Calculated properties

According to MS2, a neutral In-on-Ir antisite defect (InIr) in IrInO₄ (space group P2/c) (vs. pure elements, 24 atoms/cell) (remark: doubtful: it includes the strain energy of another functional's geometry) has a defect formation energy of -1.72 eV. According to HSE06, L12 Pt3In (space group Pm-3m) has a DOS near E_F (about ±0.4 eV) of 0.544 states/eV per atom. According to LDA, a neutral vanadium-on-Zr antisite defect in HfZrV₄ (space group F4̄3m) (calculated in a cell of 24 atoms) has a DOS near E_F (about ±0.4 eV) of 1.868 states/eV per atom. At the PET-OMat-S (machine-learned potential) level, As substituting for Sb in Ti2SbS (space group R3m) (1 in 16) shows a substitution energy of -0.52 eV. At the r2SCAN level, VSbRh₆ (space group P4/mmm) shows a DOS near E_F (about ±0.4 eV) of 0.669 states/eV per atom and a mixing enthalpy with respect to Pm3̄m VRh₃ and Pm3̄m SbRh₃ of 5.024 meV atom⁻¹. According to r2SCAN, Zn on the Hg site (ZnHg) in Cu₂HgSnTe₄ (space group I4̄2m) (1/4 substitution) has a calculated energy gap between occupied and unoccupied states of 0.000 eV. At the vdW-DF-cx level, Se on the As site (SeAs) (next to 4 In) in In₃Ga₂As₂Sb₃ (space group C2) (1/6 substitution) (remark: doubtful: it includes the strain energy of another functional's geometry) shows a substitution energy of -0.15 eV. According to r2SCAN, a (101̄0)-oriented surface of MgNi₂In (space group P6₃/mmc) (film thickness 11.1 Å) has a mean nearest-neighbour (NN) spacing of 2.462 Å, a film thickness (nucleus to nucleus) of 9.745 Å and a minimum interatomic distance of 2.346 Å. According to mBEEF, Ca₂Pd₆Si (space group R3̄m) has a DOS near E_F (about ±0.2 eV) of 0.238 states/eV per atom. At the r2SCAN level, a (001)-oriented surface of Ta₃Zn₂N (space group P4₁32) (film thickness 6.9 Å) shows a mean nearest-neighbour (NN) spacing of 2.224 Å, a film thickness (nucleus to nucleus) of 6.042 Å and a minimum interatomic distance of 1.954 Å. At the PBEsol level, the (010) surface of In5PAsSb3 (space group Imm2) (4.5 Å film) shows a surface energy per unit area of 0.41 J/m2. At the PET-OMat-S (machine-learned potential) level, a neutral Al-on-Ti antisite in TiPtAl (space group P63/mmc) (36-atom cell, from the pure elements) shows a defect formation energy of 0.55 eV. According to PET-MAD-S 1.6 (machine-learned potential), a (101̄0)-oriented surface of SrCaF₂ (space group R3̄m) (film thickness 11.8 Å) has a surface energy per unit area of 0.61 J/m2. At the r2SCAN level, a neutral Hg-on-Cd antisite (site 2 of 5) in MgCd5HgTe7 (space group P1) (28-atom cell, from the pure elements) shows a defect formation energy of 0.77 eV. According to PBEsol, a (110)-oriented surface of TiVMoCo (space group P4mm) (film thickness 4.3 Å) has a DOS near E_F (about ±0.2 eV) of 1.218 states/eV per atom. According to r2SCAN+SOC, I on the Se site (ISe) (next to 3 Cd and 1 Hg) in Cd₄Hg₃S₅Se₂ (space group Cm) (1/6 substitution) (remark: doubtful: it includes the strain energy of another functional's geometry) has a substitution energy of 0.56 eV. According to HSE06, a (001)-oriented surface of weissbergite (thallium antimony disulfide) (space group P1̄) (film thickness 11.2 Å) has a surface energy per unit area of 0.10 J/m2. At the HISS level, Ge substituting for Sn (site 1 of 3) in Sn2OF5 (space group C2/m) (12.5% Ge) shows a calculated maximum bandgap in the neighbourhood of the Fermi energy of 4.318 eV and a calculated energy gap between occupied and unoccupied states of 4.318 eV. At the r2SCAN+rVV10 level, a neutral Pt-on-S antisite defect (PtS) (site 6 of 6) in HfNbPtS₆ (space group P3m1) (calculated in a cell of 36 atoms) shows a DOS near E_F (about ±0.4 eV) of 0.282 states/eV per atom. According to PET-OMat-S (machine-learned potential), NaErO₂ (space group R3̄m) has a mean atomic volume of 13.8 Å^3/atom. In the lab, it shows a volume of 13.72 Å³/atom (diffraction). According to PBEsol, HfTa2Nb2C5 (space group C2/m) has a calculated band gap of 0.00 eV. According to PBEsol, a neutral vacancy on the N sublattice (VN) in Sc₄CN (space group P2/m) (calculated in a cell of 24 atoms) has a DOS near E_F (about ±0.4 eV) of 0.926 states/eV per atom. According to LDA, a (010)-oriented surface of TaSn₂ (space group Fddd) (film thickness 7.3 Å) (remark: doubtful: it includes the strain energy of another functional's geometry) has a surface energy per unit area of 1.60 J/m2. According to PBEsol, Cs substituting for Ba in BaC2 (space group C2/c) (25% Cs) has a total spin magnetic moment of the cell of 1 μ_B and a maximum site-projected spin moment of 0.072 μ_B. At the HSE06 level, Ba₂Sc₂Sb₂P (space group I4/mmm) shows a DOS near E_F (about ±0.2 eV) of 0.737 states/eV per atom. According to GAM, CsHgBrI₂ (space group P2₁/m) has an electron effective mass m* of 0.41 m₀. According to PBEsol, MnFe₂Ni₃ (space group P4/nmm) has a mean atomic volume of 10.7 Å^3/atom. According to PBEsol, Rh₂AgSn₂ (space group P4/mbm) has a mean atomic volume of 17.3 Å^3/atom. According to PET-OMat-S (machine-learned potential), a (001)-oriented surface of CoAl (cobalt monoaluminide) (space group P2₁3) (film thickness 6.8 Å) has a surface energy per unit area of 1.95 J/m2. According to PBEsol, a (100)-oriented surface of SrTaIr (space group P4/nmm) (film thickness 11.3 Å) has a surface energy per unit area of 1.51 J/m2. At the MACE-MPA-0 (machine-learned potential) level, MgSc4AgZn2 (space group R-3m) shows an incompressibility of 62 GPa. According to HSE06+D3(BJ), Tl on the Si site (TlSi) in InSiTe₃ (space group P3̄1m) (1/6 substitution) has a calculated maximum bandgap in the neighbourhood of the Fermi energy of 0.301 eV and a calculated energy gap between occupied and unoccupied states of 0.000 eV.